First-principles data

zincblende ZnS [F-43m, cubic]; HSE06+BSE; n(589 nm) with excitonic effects 2.648 [measured: refractive index 2.368 (β, cubic, single crystal, at 589 nm)]
CuAg2Pd5 [I4/mmm, tetragonal]; vdW-DF-cx (remark: doubtful); mean density of states in a window of roughly ±0.2 eV centred on EF 0.725 states/eV per atom
HgZnC4N4Se3S [P1, triclinic]; rev-vdW-DF2; computed VBM–CBM gap 2.23 eV
LuCsSeTe [R3m, rhombohedral]; PBEsol (remark: without LO-TO splitting); highest Γ-point phonon frequency 157 cm-1
SnO [P63mc]; r²SCAN+rVV10 (remark: without LO-TO splitting); highest Γ-point phonon frequency 460 cm-1
InSbS3 [C2/m, monoclinic]; HSE06+D3(BJ); enthalpy of formation -0.52 eV/atom
RuWCN [I41md]; PBEsol; mean density of states in a window of roughly ±0.2 eV centred on EF 0.632 states/eV per atom
Al2InSe3 [C2/m, monoclinic]; rVV10; effective mass of electrons 0.24 mₑ
Zn2MgO3 [P63mc, hexagonal]; PBEsol+U; computed Eg^dir 2.113 eV [measured: Zn2MgO3 (alloy, P63mc): band gap 3.99 eV (film, optical transmission)]
GaAlIn4N4Sb2 [P1, triclinic]; PBEsol (remark: without LO-TO splitting); highest Γ-point phonon frequency 698 cm-1
AlGdTe2 [P1, triclinic]; MACE-MPA-0 (machine-learned potential); cell volume per atom 27.5 Å³/atom
GaInS3 [Cmc21, orthorhombic], (010)-plane biaxial strain: +1.5%; r²SCAN+D3(BJ) (remark: doubtful); lowest Γ-point phonon frequency excluding acoustic modes (imaginary reported as negative) 43.76 cm-1